Simulation summary

Compound; Space group; System; Theory; Average volume per atom [Å³ per atom]; measured
zinc-blende InP; F-43m; -1.5% biaxial strain in the (110) plane; LDA; 25; unstrained InP (F-43m): volume 25.03 Å³/atom (diffraction)
HgIn4As4Se; R3m, rhombohedral; -; PET-MAD-S 1.6 (machine-learned potential); 29; -
MgZrAg; P63/mmc; -; LDA; 19; -
Ti4FeNi; P4/mmm, tetragonal; -; HSE06; 14; -
MgZn2O3; P3m1, trigonal; under biaxial strain of +3% in the (0001) plane; optB88-vdW; 13; -
manganese(II) selenide (MnSe); Cmc21, orthorhombic; -; HSE06; 26; MnSe (P63mc): volume 24.70 Å³/atom (diffraction)
Ge4MgSSe4; R3m, rhombohedral; -; HSE06; 22; -
CaMgSe2; P4/mmm, tetragonal; under biaxial strain of -0.5% in the (100) plane; PET-OMAD-S+D3(BJ) (machine-learned potential); 22; -
PdIn; Pm-3m, cubic; +2.25% [111] uniaxial strain; HSE06; 18; -
Ba2CaS3; P-3m1, trigonal; -; PBEsol; 28; -
ZnS; P3m1; +2.4% biaxial strain in the (0001) plane; SevenNet-l3i5 (machine-learned potential); 21; unstrained ZnS (8-layer polytype, P63mc): volume 19.71 Å³/atom (diffraction)
InGa6As5Sb2; Imm2; at 4.5 GPa; PBEsol; 23; -
Ga4BP4Sb; R3m, rhombohedral; under an applied pressure of 3 GPa; optPBE-vdW; 20; -
CsRb2InBr4; P2/m, monoclinic; -; HSE06; 43; -
AuAlS2; P2/c, monoclinic; -; r²SCAN+rVV10; 19; -
NiCu3In2; P-3m1; -; r²SCAN; 14; -
Nb2O2I3Br; P1; -; r²SCAN+D3(BJ); 26; -
Rb2AuCuSe2; C2/m; -; r²SCAN; 34; -
CdAg2SnTe4; I-42m, tetragonal; -; r²SCAN+rVV10; 33; -
AgZrPO5; C2/c, monoclinic; -; PBEsol; 13; -
LiF; P63/mmc; -; PBEsol+D3; 9; LiF (Fm-3m): volume 8.17 Å³/atom (diffraction)
TaNb; Fd-3m; -; r²SCAN; 18; -
In2Ga2NSb3; P3m1, trigonal; -; SCAN+rVV10; 26; -
Mg2Ge4S3Se3; Cm, monoclinic; -; PBEsol; 20; -